Calculated properties

Stillinger-Weber (force field) run on zinc blende ZnSe finished: volume = 22.8 Å³/atom; vs experiment: volume 22.55 Å³/atom (diffraction)
PBE+D3 run on GaAl3Sr in Cmme finished: volume = 22.0 Å³/atom
MACE-MPA-0+D3(BJ) (machine-learned potential) run on Ti2HfPb3O9 in P4/mmm finished: volume = 13.0 Å³/atom
rev-vdW-DF2 run on VWP2Cl2 in P-6m2 finished: volume = 16.7 Å³/atom
rev-vdW-DF2 run on Ta3HfSi4 in Pm finished: volume = 15.7 Å³/atom
PET-OMat-S (machine-learned potential) run on Na2Li2TeSe3 in P3m1, at 0.5 GPa finished: volume = 23.9 Å³/atom
PET-MAD-S 1.6 (machine-learned potential) run on Sn2CuAu in Imm2, (100) biaxial strain, ε = -1.5% finished: volume = 20.6 Å³/atom
PET-OMat-S (machine-learned potential) run on NiCsCl3 in P63/mmc finished: volume = 27.7 Å³/atom; vs experiment: volume 25.93 Å³/atom (100 K, diffraction)